DFT results

[DFT (r2SCAN)] iron platinum [I4₁/amd, no. 141]: formation energy from the elements = -0.28 eV per atom; vs observed: FePt (P4/mmm): formation enthalpy = -46 kJ/mol, or -0.2384 eV/atom (high-temperature direct synthesis calorimetry)
[r²SCAN+D4] BiTe₂ [C2/m, no. 12]: formation energy from the elements = -0.16 eV per atom
[r²SCANh] CuMg₂₃Cd₇InO₃₂ [P1, no. 1]: formation energy from the elements = -2.38 eV per atom
[DFT (PBEsol)] PdGe₂ [Cmce, no. 64]: formation energy from the elements = -0.29 eV per atom
[r²SCAN+rVV10] RbSbS₃ [Pbcm, no. 57]: formation energy from the elements = -0.60 eV per atom
[DFT (r2SCAN)] K₂Ir₂Pt₂GaAs₃ [C2, no. 5]: formation energy from the elements = -0.50 eV per atom
[r²SCAN+rVV10] Tl2ReTc3O16 [P-1]: formation energy from the elements = -1.41 eV per atom
[r²SCAN+rVV10] Hg₂Mo₂O₇ [P-1, no. 2]: formation energy from the elements = -1.66 eV per atom